First-principles data

According to G0W0 from HSE06, the scandium indium selenide ScInSe2 (space group #194) (start: HSE06) has a minimum direct energy gap Eg from HSE06-based G₀W₀ of 2.16 eV and a difference between the lowest direct and fundamental band gaps (E_dir − Eg) from G₀W₀ on top of HSE06 of 1.26 eV.
According to G0W0 from HSE06, wurtzite indium arsenide (space group #186) (start: HSE06) has a minimum direct energy gap Eg from HSE06-based G₀W₀ of 0.59 eV and a difference between the lowest direct and fundamental band gaps (E_dir − Eg) from G₀W₀ on top of HSE06 of 0.00 eV. In experiments on InAs (wurtzite, P63mc), the band gap is 0.48 eV (nanostructure, 10 K, polarized photocurrent spectroscopy).
According to G0W0 from HSE06, the indium iridium oxide In15IrO24 (space group #148) (start: HSE06) has a minimum direct energy gap Eg from HSE06-based G₀W₀ of 1.67 eV and a difference between the lowest direct and fundamental band gaps (E_dir − Eg) from G₀W₀ on top of HSE06 of 0.00 eV.
According to G0W0 from HSE06, the thallium gallium telluride Tl3GaTe4 (space group #121) (start: HSE06) has a minimum direct energy gap Eg from HSE06-based G₀W₀ of 1.13 eV and a difference between the lowest direct and fundamental band gaps (E_dir − Eg) from G₀W₀ on top of HSE06 of 0.54 eV.
According to G0W0 from HSE06, monoclinic silver(II) oxide (start: HSE06) has a minimum direct energy gap Eg from HSE06-based G₀W₀ of 1.24 eV and a difference between the lowest direct and fundamental band gaps (E_dir − Eg) from G₀W₀ on top of HSE06 of 0.26 eV.
According to G0W0 from HSE06, In2TeSe2 (space group #160) (start: HSE06) has a minimum direct energy gap Eg from HSE06-based G₀W₀ of 0.60 eV and a difference between the lowest direct and fundamental band gaps (E_dir − Eg) from G₀W₀ on top of HSE06 of 0.00 eV.
At the G0W0 from HSE06 level, LiSiB (space group #216) (start: HSE06) shows a minimum direct energy gap Eg from HSE06-based G₀W₀ of 3.35 eV and a difference between the lowest direct and fundamental band gaps (E_dir − Eg) from G₀W₀ on top of HSE06 of 2.44 eV.
At the G0W0 from HSE06 level, Li4Ag5CuCd4In10S24 (space group #81) (start: HSE06) shows a minimum direct energy gap Eg from HSE06-based G₀W₀ of 1.27 eV and a difference between the lowest direct and fundamental band gaps (E_dir − Eg) from G₀W₀ on top of HSE06 of 0.00 eV.